DFT results

## NdSF (space group P4/nmm, #129)
revM06 results
calculated E$_{gap}$: 3.55 eV
expt.: optical gap = 2.6 eV (tetragonal, PbFCl type, diffuse reflectance)

## Ag$_7$Ni$_2$ (space group Fmmm, #69)
r2SCAN results
calculated E$_{gap}$: 0.00 eV

## A15 V$_3$Ir
HSE06 results
calculated E$_{gap}$: 0.00 eV
expt.: band gap = 0 eV (A15, a metal, no gap)

## Pb$_2$TaO$_4$ (space group I4/mmm, #139)
r2SCAN results
calculated E$_{gap}$: 0.00 eV

## WNb$_2$S$_6$ (space group P$\bar{6}$m2, #187)
BEEF-vdW results
calculated E$_{gap}$: 0.00 eV

## Sr$_6$IrO (space group P$\bar{3}$1m, #162), +1.6% strain applied along the [0001] axis
HSE06 results
calculated E$_{gap}$: 0.00 eV

## CaAg2SnSe4 (space group I-42m)
evGW0@r2SCAN results
calculated E$_{gap}$: 1.64 eV

## MnFe$_4$Pt$_3$Pd$_4$ (space group Pmmm, #47)
rMS-RPBEl results
remark: not the ground state
calculated E$_{gap}$: 0.00 eV

## K$_2$PdHg$_2$Cl$_8$ (space group C2/m, #12), +3% biaxial strain parallel to (100)
sX-LDA results
calculated E$_{gap}$: 3.41 eV

## TiVB$_2$ (space group Amm2, #38)
LDA+SOC results
calculated E$_{gap}$: 0.00 eV

## CuSnF6 (space group I4/m)
PBEsol results
calculated E$_{gap}$: 0.00 eV

## SnSSe (space group P6$_3$mc, #186), +1% biaxial strain parallel to (0001)
GW (G0W0 from PBE) results
calculated E$_{gap}$: 1.41 eV
expt.: SnSSe (alloy, P-3m1): band gap = 1.59 eV (nanostructure, diffuse reflectance)

## LaIrH$_6$ (space group R$\bar{3}$m, #166)
HSE06 results
calculated E$_{gap}$: 3.49 eV

## CaAu2GeS2Se2 (space group C2)
HSE06+D3 results
calculated E$_{gap}$: 1.91 eV

## NdPd2Sn2 (space group I4/mmm), [100] axis strained by -3%, remaining dimensions unchanged
HSEsol results
calculated E$_{gap}$: 0.00 eV

## Cd$_3$SeTe$_2$ (space group P$\bar{3}$m1, #164)
vdW-DF3-opt2 results
calculated E$_{gap}$: 0.00 eV

## MgCd$_3$S$_2$Se$_2$ (space group R3m, #160), +1% biaxial strain parallel to (0001)
HSE06 results
calculated E$_{gap}$: 1.01 eV

## Hf$_4$CoP (space group P4/mcc, #124), [001] axis strained by -2.25%, remaining dimensions unchanged
PBEsol results
calculated E$_{gap}$: 0.00 eV

## CsCl-type PuTe
HSE06 results
calculated E$_{gap}$: 0.00 eV

## LiZn$_2$ScO$_4$ (space group I$\bar{4}$2m, #121)
GW (G0W0 from HSE06) results
calculated E$_{gap}$: 5.06 eV

## C$_{30}$H$_{12}$O$_4$ (space group P$\bar{1}$, #2), P = 6 GPa
PBEsol+D3(BJ) results
calculated E$_{gap}$: 1.07 eV
expt.: C30H12O4 (P-1): optical gap = 2.2 eV (film, UV-vis absorption onset)

## Zr2VAl3 (space group R-3m), spins ferromagnetic
HSE06 results
calculated E$_{gap}$: 0.00 eV

## Ge4SSe3 (space group Pm), +1% uniaxial strain along [010]
PBE0 results
calculated E$_{gap}$: 2.32 eV
expt.: GeS0.25Se0.75 (alloy, Pnma): band gap = 1.27 eV (nanostructure, diffuse reflectance)

## LaBi$_4$ScO$_9$ (space group Cm, #8)
HSE06 results
calculated E$_{gap}$: 2.96 eV

## Mn$_3$Al$_2$B$_2$ (space group Cmmm, #65), in the ferromagnetic phase
r2SCAN results
calculated E$_{gap}$: 0.00 eV

## AgCu$_2$GaTe$_4$ (space group Amm2, #38)
MS-PBEl results
calculated E$_{gap}$: 0.00 eV

## Mg$_2$ScNbO$_6$ (space group Fm$\bar{3}$m, #225)
r2SCAN results
calculated E$_{gap}$: 1.80 eV

## CdSnP$_2$ chalcopyrite
B3PW91 results
calculated E$_{gap}$: 1.47 eV
expt.: band gap = 1.17 eV

## Sr$_2$Pb$_4$O$_4$BrCl$_3$ (space group P1, #1), -3% biaxial strain parallel to (001)
GW (G0W0 from r2SCAN) results
calculated E$_{gap}$: 3.22 eV

## MgCd2Te3 (space group C2)
HISS+SOC results
calculated E$_{gap}$: 1.70 eV

## RuBi$_4$Br$_2$ (space group I4/m, #87)
HSE06+D3(BJ) results
remark: doubtful: the cell's symmetry or starting geometry may have kept it from a lower structure
calculated E$_{gap}$: 1.19 eV

## InGaS$_3$ (space group P6$_3$/mmc, #194)
HSEsol results
calculated E$_{gap}$: 0.79 eV
expt.: InGaS3 (P61): band gap = 2.73 eV (imaging spectroscopic ellipsometry)